CaCo2GeO6 (C2/m) by r2SCAN -> bulk elastic modulus 129 GPa
Pb2Ce2N2Se3 (10-17) (R-3m) by r2SCAN -> γ_surf 0.41 J/m²
LiAl2TaO6 (R3), temperature: 300, grain: 20 by Boltzmann equation in PET-MAD, on a structure that the potential relaxed and DFT didn't -> mean phonon thermal conductivity κ_ph at 300 K and 20 nm grain size from the Boltzmann transport equation with a machine-learned interatomic potential 3.23 W/mK
La2NpO4S (R-3m) by r2SCAN+U -> bulk elastic modulus 129 GPa
NaNi4O5 (R-3m), double counting: following, bands: r2scan, kelvin: 600 by r2SCAN+DMFT at 600 K, paramagnetic, with an assumed rate for phonons -> electrical resistivity at 600 K from dynamical mean-field theory 452 μΩ·cm
BaPb3Fe2Nb2O12 (P4_2nm) by r2SCAN+U -> ΔE_f -2.25 eV atom⁻¹
ordered Sr4Sb2Se0.5S0.5 (I-4), carriers: both by HSE06 -> min[E_CB2(k) − E_CB1(k)] for k near the CBM (HSE06) 0.32 eV, smallest HSE06 direct gap between the first and second conduction bands near the band edge (up to 5 eV) 0.32 eV, HSE06 hole effective mass along the lightest direction 0.36 m_e, largest eigenvalue of the HSE06 hole effective mass tensor 0.75 m_e, m*_DOS,h (HSE06) 0.39 m_e, assured m*_DOS,h (HSE06) 0.39 m_e
B2AsP (11-20) (R3m) by r2SCAN+rVV10 -> ionization energy 5.52 eV
Ta3Os (P4/mmm) by PBEsol -> magnetization M 0.00 μ_B/atom
MgAl2SiP4 (Pmn2_1) by r2SCAN+rVV10 -> calculated energy gap 1.98 eV
MgZn3S4 (P-43m) by HSE06 -> calculated energy gap 3.62 eV [lab value: Zn0.75Mg0.25S (alloy, P63mc): band gap = 3.95 eV (film, 300 K, optical transmission)]
ZnSnP2 (Pna21), temperature: 300 by r2SCAN -> r2SCAN BTE lattice thermal conductivity along c at 300 K 35.93 W/mK, relative increase in r²SCAN κ_lat at T = 300 K on removing phonon-isotope scattering 12.3 % [lab value: ZnSnP2 (I-42d): thermal conductivity = 4.2 W/(m K) (polycrystal, 300 K, flash thermal diffusivity)]
VO2F (Cc) by r2SCAN -> bulk elastic modulus 31 GPa
ordered Cd0.5Zn0.5SiAs2 (I-4) by HSE06 with spin-orbit coupling -> calculated energy gap 1.61 eV
Rb3K3BaHfNb6O21 (P1) by r2SCAN (remark: without LO-TO splitting) -> ω_max(Γ) 850 cm^-1
Sc7Ge2N10 (P-3m1) by r2SCAN -> V/N 11.5 Å³ per atom